Q: What does r2SCAN+rVV10 give for K2CuCl5 (I4mm, #107)?
A: The position of the hole polaron level relative to the valence band edge is 0.29 eV and the energy gain upon hole self-trapping is 0.13 eV.

Task: estimate the r²SCAN result for the (10-14) facet of HfNbC2 (R-3m, #166) (remark: on (10−14), with the saddle 0.40 eV below the gas).
Answer: r2SCAN activation energy for H2O dissociation from the gas phase 0.00 eV

Task: estimate the r²SCAN result for Ti5Sb3 (P63/mcm, #193).
Answer: maximum on-site magnetic moment 0.49 Bohr magnetons, magnetic polarization J 0.13 T, magnitude of the spin polarization at the Fermi level 28 % and ferromagnetic stabilization energy relative to the lowest competing magnetic order 5 meV per magnetic atom

Task: estimate the r2SCAN+rVV10 result for ZnAl2GeN4 (I-42m, #121).
Answer: net spin moment 0.00 μB per atom

Task: estimate the r²SCAN result for Tb6CoBi2 (P-62m, #189).
Answer: volumetric mass density 9.43 g/cm³ and electronic density of states at the Fermi level N(EF) 0.71 per eV per atom

Q: What does r2SCAN+rVV10 give for the (010) facet of tetraindium tritelluride (In4Te3) (Pnnm, #58)?
A: The surface energy σ is 0.37 J/m².

Task: estimate the r2SCAN+rVV10 result for Cu2MnSnTe4 (I-42m).
Answer: volume per atom 28.9 Å³/atom

Q: What does r2SCAN+rVV10 give for Ba2MgTi3O9 (P4/mmm, #123)?
A: The volume per atom is 12.1 Å³/atom.

Task: estimate the r²SCAN result for Pr24Mg7Pt (P4/mmm, #123).
Answer: volume per atom 32.0 Å³/atom

Task: estimate the a search for hops corrected in HSE06 (with a learned potential, which alone relaxed some or all structures) result for KPaO3 (Pm-3m, #221) (ion: O, by: vacancy, directions: 3).
Answer: HSE06 migration energy for three-dimensional vacancy-mediated O diffusion 0.66 eV

Q: What does r²SCAN give for AcNiAl (P213, #198)?
A: The volume per atom is 23.4 Å³/atom.

Q: What does HSEsol give for MgZnSe2 (Pmn21)?
A: The computed Eg^dir is 2.87 eV, the computed energy gap including spin-orbit interaction is 2.74 eV, the volumetric mass density is 4.27 g/cm³ and the formation energy with respect to competing phases is 26 meV/atom.

Task: estimate the r²SCAN result for the (100) surface of Cu2HgSnTe2S2 (C2) (remark: on (100), next to Cu and S).
Answer: r2SCAN activation energy for H2 dissociation from the gas phase 1.455 eV and r2SCAN TS energy for H2 dissociation relative to the gas-phase molecule and clean surface 1.45 eV

Q: What does r²SCAN give for TiCuIn (Cmcm)?
A: The equilibrium crystal shape (ECS) elongation is 1.1, the flatness of the Wulff construction is 1.11, the weighted surface energy of the Wulff shape is 1.33 J/m², the energy of formation of a 5 nm nanocrystal is 0.008 eV per atom and the equilibrium morphology sphericity is 0.92.

Task: estimate the r2SCAN+rVV10 result for a neutral vacancy on the Te sublattice (V_{Te}) in Ga2SiTe (I-42d, #122) (under tellurium-rich conditions).
Answer: formation enthalpy 3.38 eV

Task: estimate the the study of a defect (r2SCAN, along one configuration coordinate) result for Nb incorporated on the Cu sublattice (Nb_{Cu}) in Cu2ZnSiSe2S2 (C2, #5).
Answer: defect emission linewidth (FWHM) at room temperature 0.29 eV and Huang–Rhys parameter S of the defect center 9.6

Q: What does r²SCAN give for the (211) surface of Zr2ZnGa2 (P4/mbm)?
A: The surface energy σ is 1.67 J/m².

Task: estimate the HSE result for La2Si3O9 (P63/m).
Answer: computed Eg^dir 6.45 eV, computed energy gap including spin-orbit interaction 6.27 eV, volumetric mass density 4.06 g/cm³ and formation energy with respect to competing phases 34 meV/atom

Q: What does r2SCAN+rVV10 give for SrAs2O4 (C2/m)?
A: The volume per atom is 17.0 Å³/atom.

Task: estimate the derived from a search for surface states (r2SCAN) result for Mg2AsN3 (Cmc21) (remark: may differ on a face or cut of like energy).
Answer: surface band gap as a percentage of the bulk gap at the semi-local level 86 %

Task: estimate the r²SCAN result for the (101) facet of Ag16ScIn7B8S32 (I-4, #82).
Answer: surface energy σ 0.31 J/m²

Task: estimate the r²SCAN result for RuIr5 (Cmmm, #65).
Answer: K0 374 GPa

Q: What does r2SCAN+rVV10 give for SrEuAs2 (P-62m)?
A: The volume per atom is 29.3 Å³/atom.

Task: estimate the RPBE result for the (011) surface of MnP-type NiSi (Pnma) (remark: on (011), next to Ni).
Answer: RPBE energy barrier for dissociative chemisorption of H2(g) 0.768 eV and ETS for H2 dissociation in RPBE 0.77 eV

Task: estimate the a search for surface states (r2SCAN+rVV10) result for Ba2YAlTe5 (Cmc21, #36).
Answer: computed Eg(surface, semilocal) 0.70 eV

Task: estimate the r²SCAN result for ErTiO3Br (C2/m).
Answer: ΔEf -3.31 eV per atom

Task: estimate the r²SCAN result for the (210) surface of Cd2V2O7 (Fd-3m) (remark: perhaps lowered by a distortion).
Answer: surface energy σ 0.80 J/m²

Q: What does HSE give for zinc indium telluride (ZnIn2Te4) (I-4, #82)?
A: The computed electronic band gap is 1.69 eV.
In the lab, ZnIn2Te4 (I-4) shows a band gap of 1.4 eV (roughly, a direct gap, at an unstated temperature, by optical absorption).

Q: What does r²SCAN give for the (010) facet of Cu2MgSiTe3Se (Cm, #8) (remark: on (010), next to Cu, Mg and Te)?
A: The H2 dissociated-state energy with the fragments next to each other (r2SCAN meta-GGA) is 0.22 eV.

Q: What does TASK give for CaBe2N2 (I4/mcm)?
A: The computed electronic band gap is 3.65 eV.

Task: estimate the r2SCAN+U, scaled to measurement result for Mg2Ga2S5 (P-3m1, #164).
Answer: r2SCAN+U-derived photon energy of Mn(II) emission 1.62 eV

Task: estimate the r²SCAN result for AgTa3O8 (Ibam, #72).
Answer: volumetric mass density 9.70 g/cm³, formation energy with respect to competing phases 9 meV/atom and crystal binding energy relative to isolated atoms 6.82 eV per atom